DFT results

Calculations on zinc-blende ZnSe (space group F-43m) (at 3 GPa) with PET-OMAD-S (machine-learned potential) yield a speed of sound (longitudinal, polycrystalline) of 4.484 km s⁻¹, a speed of sound (shear waves, polycrystal) of 2.227 km s⁻¹ and a Debye temperature Θ$_D$ from the average sound velocity of 267.9 K. As measured, ZnSe (F-43m) at ambient pressure has a longitudinal speed of sound of 4.58 km/s, a transverse speed of sound of 2.46 km/s and a Debye temperature of 273 K. With SevenNet-l3i5 (machine-learned potential), we obtain for HfPtSi (space group F-43m) a speed of sound (longitudinal, polycrystalline) of 4.060 km s⁻¹, a speed of sound (shear waves, polycrystal) of 1.710 km s⁻¹ and a Debye temperature Θ$_D$ from the average sound velocity of 216.1 K. Calculations on Al2PN (space group P-4m2) with DFT (LDA) yield a speed of sound (longitudinal, polycrystalline) of 8.625 km s⁻¹, a speed of sound (shear waves, polycrystal) of 4.634 km s⁻¹ and a Debye temperature Θ$_D$ from the average sound velocity of 631.8 K. With DFT-PBEsol, we obtain for cubic TiRuIrAl intermetallic (space group F-43m) a speed of sound (longitudinal, polycrystalline) of 6.275 km s⁻¹, a speed of sound (shear waves, polycrystal) of 3.584 km s⁻¹ and a Debye temperature Θ$_D$ from the average sound velocity of 495.0 K. With PET-OMAD-S (machine-learned potential), we obtain for Mg2Si (space group Fm-3m) a speed of sound (longitudinal, polycrystalline) of 7.261 km s⁻¹, a speed of sound (shear waves, polycrystal) of 4.508 km s⁻¹ and a Debye temperature Θ$_D$ from the average sound velocity of 535.7 K. Experiment gives it a Debye temperature of 450 K. Calculations on fcc Al (external pressure of 6 GPa) with PET-OMAD-S (machine-learned potential) yield a speed of sound (longitudinal, polycrystalline) of 7.682 km s⁻¹, a speed of sound (shear waves, polycrystal) of 4.021 km s⁻¹ and a Debye temperature Θ$_D$ from the average sound velocity of 541.2 K. As measured, Al (Fm-3m) at ambient pressure has a longitudinal speed of sound of 6.26 km/s (293 K, isotropic solid) and a transverse speed of sound of 3.04 km/s (298 K). As measured, Al (fcc, Fm-3m) at ambient pressure has a Debye temperature of 390 K (calorimetric, approximate). With PET-OMAD-S (machine-learned potential), we obtain for half-Heusler AgMgSb (external pressure of 3 GPa) a speed of sound (longitudinal, polycrystalline) of 3.924 km s⁻¹, a speed of sound (shear waves, polycrystal) of 1.661 km s⁻¹ and a Debye temperature Θ$_D$ from the average sound velocity of 200.8 K. When AgMgSb (I-4c2) at ambient pressure is measured, the longitudinal speed of sound is 3.36 km/s and the transverse speed of sound is 1.715 km/s. With DFT-PBEsol, we obtain for Cu3Au-type Cu$_3$Pt a speed of sound (longitudinal, polycrystalline) of 4.646 km s⁻¹, a speed of sound (shear waves, polycrystal) of 2.189 km s⁻¹ and a Debye temperature Θ$_D$ from the average sound velocity of 317.3 K. Calculations on perovskite MgKF$_3$ with DFT-PBE yield a speed of sound (longitudinal, polycrystalline) of 6.421 km s⁻¹, a speed of sound (shear waves, polycrystal) of 3.784 km s⁻¹ and a Debye temperature Θ$_D$ from the average sound velocity of 527.0 K. Experiment gives it a longitudinal speed of sound of 6.669 km/s (cubic perovskite, 293 K, Hill average of single-crystal elastic constants, ultrasonic pulse), a transverse speed of sound of 3.938 km/s (cubic perovskite, 298 K, Hill average of single-crystal elastic constants, ultrasonic pulse) and a Debye temperature of 570 K (120 K, from elastic constants, VRH average of Reshchikova's). Calculations on fluorite-type LuH$_2$ with PET-OMAD-S (machine-learned potential) yield a speed of sound (longitudinal, polycrystalline) of 5.008 km s⁻¹, a speed of sound (shear waves, polycrystal) of 3.205 km s⁻¹ and a Debye temperature Θ$_D$ from the average sound velocity of 482.8 K. In the lab, it shows a Debye temperature of 361 K. With DFT-PBEsol, we obtain for CdCl2 (space group Pnnm) (on the lattice of CaCl2) (remark: doubtful) a speed of sound (longitudinal, polycrystalline) of 2.683 km s⁻¹. With DFT-PBEsol, we obtain for tetragonal AlBAs$_2$ (space group P-4m2) (uniaxially strained by -0.5% along [100]) a speed of sound (longitudinal, polycrystalline) of 6.444 km s⁻¹, a speed of sound (shear waves, polycrystal) of 3.784 km s⁻¹ and a Debye temperature Θ$_D$ from the average sound velocity of 476.7 K. With DFT-PBEsol, we obtain for CuAu-ordered InGaP2 (space group P-4m2) (+1% biaxial strain in the (001) plane) a speed of sound (longitudinal, polycrystalline) of 5.268 km s⁻¹, a speed of sound (shear waves, polycrystal) of 2.979 km s⁻¹ and a Debye temperature Θ$_D$ from the average sound velocity of 347.5 K. With PET-OMAD-S (machine-learned potential), we obtain for orthorhombic AlB$_2$N$_3$ (space group Cmc2$_1$) a speed of sound (longitudinal, polycrystalline) of 12.63 km s⁻¹, a speed of sound (shear waves, polycrystal) of 7.584 km s⁻¹ and a Debye temperature Θ$_D$ from the average sound velocity of 1295 K. With PET-OMAD-S (machine-learned potential), we obtain for CsCl-type CsBr (external pressure of 8 GPa) a speed of sound (longitudinal, polycrystalline) of 3.711 km s⁻¹, a speed of sound (shear waves, polycrystal) of 1.972 km s⁻¹ and a Debye temperature Θ$_D$ from the average sound velocity of 212.7 K. In the lab, CsBr (CsCl type, Pm-3m) at ambient pressure shows a longitudinal speed of sound of 2.478 km/s (single crystal, 298 K, Hill average of single-crystal constants, ultrasonic pulse), a transverse speed of sound of 1.413 km/s (single crystal, 286 K, Hill average of single-crystal constants, ultrasonic pulse) and a Debye temperature of 136.7 K (single crystal, 298 K, from elastic constants, Hill average of single-crystal constants, ultrasonic pulse). Calculations on cubic CrW intermetallic (space group Pm-3m) with DFT-PBEsol yield a speed of sound (longitudinal, polycrystalline) of 5.787 km s⁻¹, a speed of sound (shear waves, polycrystal) of 3.072 km s⁻¹ and a Debye temperature Θ$_D$ from the average sound velocity of 429.8 K. With DFT-PBEsol, we obtain for ScTi3N4 (space group Pm-3m) a speed of sound (longitudinal, polycrystalline) of 10.13 km s⁻¹, a speed of sound (shear waves, polycrystal) of 6.118 km s⁻¹ and a Debye temperature Θ$_D$ from the average sound velocity of 943.8 K. Calculations on C (space group Fd-3m) with GFN1-xTB (tight binding) yield a speed of sound (longitudinal, polycrystalline) of 18.36 km s⁻¹, a speed of sound (shear waves, polycrystal) of 11.91 km s⁻¹ and a Debye temperature Θ$_D$ from the average sound velocity of 2195 K. As measured, it has a longitudinal speed of sound of 17.5 km/s (diamond), a transverse speed of sound of 12.8 km/s (diamond) and a Debye temperature of 1860 K (diamond, approximate). Calculations on tetragonal Li$_2$CN$_2$ (space group I4/mmm) ((001) biaxial strain, ε = +1.5%) with DFT-PBEsol yield a speed of sound (longitudinal, polycrystalline) of 6.735 km s⁻¹, a speed of sound (shear waves, polycrystal) of 3.175 km s⁻¹ and a Debye temperature Θ$_D$ from the average sound velocity of 466.3 K. With PET-OMAD-S (machine-learned potential), we obtain for MgSr (space group Pm-3m) a speed of sound (longitudinal, polycrystalline) of 3.665 km s⁻¹, a speed of sound (shear waves, polycrystal) of 2.111 km s⁻¹ and a Debye temperature Θ$_D$ from the average sound velocity of 213.2 K. Calculations on tetragonal AlB$_2$N$_2$P (space group I-4m2) ((001) biaxial strain, ε = +2.4%) with DFT-PBEsol yield a speed of sound (longitudinal, polycrystalline) of 11.34 km s⁻¹, a speed of sound (shear waves, polycrystal) of 7.066 km s⁻¹ and a Debye temperature Θ$_D$ from the average sound velocity of 1091 K. With DFT (LDA), we obtain for cubic Al$_4$AsP$_3$ (space group P-43m) a speed of sound (longitudinal, polycrystalline) of 7.285 km s⁻¹, a speed of sound (shear waves, polycrystal) of 4.064 km s⁻¹ and a Debye temperature Θ$_D$ from the average sound velocity of 491.4 K. Calculations on cubic Ag (space group Fm-3m) with EAM (force field) yield a speed of sound (longitudinal, polycrystalline) of 3.707 km s⁻¹, a speed of sound (shear waves, polycrystal) of 1.688 km s⁻¹ and a Debye temperature Θ$_D$ from the average sound velocity of 219.9 K. Experimentally, it has a longitudinal speed of sound of 3.6 km/s (isotropic), a transverse speed of sound of 1690 m/s (fcc) and a Debye temperature of 225 K (fcc, bulk value). Calculations on trigonal Ba$_3$Zn$_2$Cd intermetallic (space group P-3m1) with DFT-PBEsol yield a speed of sound (longitudinal, polycrystalline) of 2.907 km s⁻¹, a speed of sound (shear waves, polycrystal) of 1.713 km s⁻¹ and a Debye temperature Θ$_D$ from the average sound velocity of 175.9 K. Calculations on LiF (space group Fm-3m) with PET-OMAD-S (machine-learned potential) yield a speed of sound (longitudinal, polycrystalline) of 7.731 km s⁻¹, a speed of sound (shear waves, polycrystal) of 4.575 km s⁻¹ and a Debye temperature Θ$_D$ from the average sound velocity of 753.9 K. When LiF (Fm-3m) is measured, the longitudinal speed of sound is 7.16 km/s, the transverse speed of sound is 4.31 km/s and the Debye temperature is 701 K (300 K, from elastic constants, elastic origin inferred). Calculations on face-centered cubic Pd with DFT-PBEsol yield a speed of sound (longitudinal, polycrystalline) of 4.787 km s⁻¹, a speed of sound (shear waves, polycrystal) of 2.090 km s⁻¹ and a Debye temperature Θ$_D$ from the average sound velocity of 287.5 K. When it is measured, the longitudinal speed of sound is 4.57 km/s (ultrasonic), the transverse speed of sound is 1900 m/s (fcc) and the Debye temperature is 275 K (fcc, 298 K, calorimetric). Calculations on 2H-SiC (space group P6$_3$mc) with DFT-PBEsol yield a speed of sound (longitudinal, polycrystalline) of 12.07 km s⁻¹, a speed of sound (shear waves, polycrystal) of 7.573 km s⁻¹ and a Debye temperature Θ$_D$ from the average sound velocity of 1140 K. Experiment gives SiC (3C, F-43m) a Debye temperature of 1200 K (300 K). Experiment gives SiC (phase not stated) a longitudinal speed of sound of 11400 m/s and a transverse speed of sound of 7.27 km/s. With PET-OMAD-S (machine-learned potential), we obtain for antiperovskite Sc$_3$BIn (space group Pm-3m) a speed of sound (longitudinal, polycrystalline) of 5.636 km s⁻¹, a speed of sound (shear waves, polycrystal) of 3.294 km s⁻¹ and a Debye temperature Θ$_D$ from the average sound velocity of 401.1 K. With DFT (LDA), we obtain for cubic SrF$_2$ (space group Fm-3m) a speed of sound (longitudinal, polycrystalline) of 5.441 km s⁻¹, a speed of sound (shear waves, polycrystal) of 2.872 km s⁻¹ and a Debye temperature Θ$_D$ from the average sound velocity of 386.4 K. In the lab, it shows a longitudinal speed of sound of 5.208 km/s (fluorite, 300 K, Hill average of single-crystal constants, ultrasonic pulse), a transverse speed of sound of 2.857 km/s (fluorite, 298 K, Hill average of single-crystal constants, ultrasonic pulse) and a Debye temperature of 378 K (cubic, single crystal). Calculations on fluorite-type PtGa2 (space group Fm-3m) with PET-MAD-S 1.6 (machine-learned potential) yield a speed of sound (longitudinal, polycrystalline) of 3.386 km s⁻¹, a speed of sound (shear waves, polycrystal) of 0.926 km s⁻¹ and a Debye temperature Θ$_D$ from the average sound velocity of 121.0 K. Calculations on zincblende HgSe with DFT-PBEsol yield a speed of sound (longitudinal, polycrystalline) of 2.965 km s⁻¹, a speed of sound (shear waves, polycrystal) of 1.327 km s⁻¹ and a Debye temperature Θ$_D$ from the average sound velocity of 145.2 K. Experimentally, HgSe (F-43m) has a Debye temperature of 151 K (from elastic constants, 10 MHz pulse-echo elastic constants). Calculations on gamma-CuI (space group F-43m) with GFN1-xTB (tight binding) yield a speed of sound (longitudinal, polycrystalline) of 3.773 km s⁻¹, a speed of sound (shear waves, polycrystal) of 1.786 km s⁻¹ and a Debye temperature Θ$_D$ from the average sound velocity of 193.2 K. When it is measured, the longitudinal speed of sound is 2.797 km/s (zincblende, single crystal, 300 K, Hill average of single-crystal constants, ultrasonic pulse) and the Debye temperature is 180 K.